Calculated properties

With r2SCAN+SOC, we obtain for BaIn2Ga2 (space group I4/mmm) a computed E_gap of 0.00 eV.
When ScAuGe (P63mc) is measured, the volume is 18.34 Å³/atom (diffraction). Calculations on ScAuGe (space group P6_3mc) with rev-vdW-DF2 yield an average volume per atom of 18.8 A^3/atom.
With HSE06, we obtain for Ca3GeO5 (space group P-43m) an average volume per atom of 14.4 A^3/atom.
With PBEsol, we obtain for Rb2ScInI2Br4 (space group P-1) a hole effective mass (harmonic mean over directions) of 0.650 m_e, a Voigt–Reuss–Hill shear modulus of 4.60 GPa, an aggregate Young's modulus Y (VRH) of 12.52 GPa, a maximum zone-centre phonon frequency ω_max of the modelled cell of 231.5 cm-1, a mixing energy relative to Rb2ScInI6 and Rb2ScInBr6 in the R-3 structure of -5.185 meV atom⁻¹ and a Poisson's ratio ν_H in the Hill approximation of 0.360.
Calculations on Co2PdPt5 (space group I4/mmm) (-1.2% [001] uniaxial strain) with EAM (force field) yield a wavenumber of the lowest-lying optical phonon at the Brillouin zone centre (negative if imaginary) of 69.12 cm-1.
Experiment gives Cd0.4Zn0.6O (alloy, wurtzite, P63mc) an optical gap of 2.95 eV (direct, electrodeposited polycrystalline film, optical transmission). Calculations on Cd2Zn3O5 (space group Cm) with GW (G0W0@HSE06) yield a computed minimum direct energy gap of 1.817 eV.
Calculations on ScV3O4Cl4 (space group Fmm2) with HSE06+D3(BJ) yield a maximum local spin moment of 1.657 μ_B.
Calculations on Cu2Te2S (space group C2/m) ((001) biaxial strain, ε = -3%) with r2SCAN yield an a-axis lattice constant of 16.22 Å, a lattice constant b of 3.834 Å, a lattice parameter c of 7.135 Å, a density of 6.204 g cm⁻³, a mean nearest-neighbour (NN) spacing of 2.385 Å and a minimum first-shell distance around S of 2.235 Å.